Simulation summary

Calculations on diiodine hexaoxide (No. 2) with r2SCAN+rVV10 yield an average volume per atom of 13.4 A^3/atom. Calculations on LiZr3Sb5 (No. 193) with r2SCAN yield an average volume per atom of 22.8 A^3/atom. Calculations on LiAg3Mn2O6 (No. 12) with PBE yield an average volume per atom of 11.7 A^3/atom. Calculations on PbV2O5 (No. 59) with r2SCAN+rVV10 yield an average volume per atom of 12.8 A^3/atom. With r2SCAN+U+rVV10, we obtain for MoS2Br12 (C2/m) an average volume per atom of 36.0 A^3/atom. With r2SCAN+U, we obtain for RbFe2F7 (No. 46) an average volume per atom of 14.6 A^3/atom. Measurements on MgWO4 (P2/c) find a volume of 11.00 Å³/atom (diffraction). With r2SCAN+U, we obtain for huanzalaite (magnesium tungstate) an average volume per atom of 10.9 A^3/atom. Calculations on MgP2O6 (C2/c) with r2SCAN+rVV10 yield an average volume per atom of 11.6 A^3/atom. With r2SCAN+rVV10, we obtain for Cs2Zn(SeO3)2 (R-3m) an average volume per atom of 17.1 A^3/atom. Calculations on Li2Ti2O5 (Ccc2) with PBE yield an average volume per atom of 14.2 A^3/atom. Calculations on Rb2SrWO5 (No. 63) with r2SCAN yield an average volume per atom of 17.9 A^3/atom. With r2SCAN, we obtain for K3LiBe7F18 (No. 2) an average volume per atom of 11.8 A^3/atom.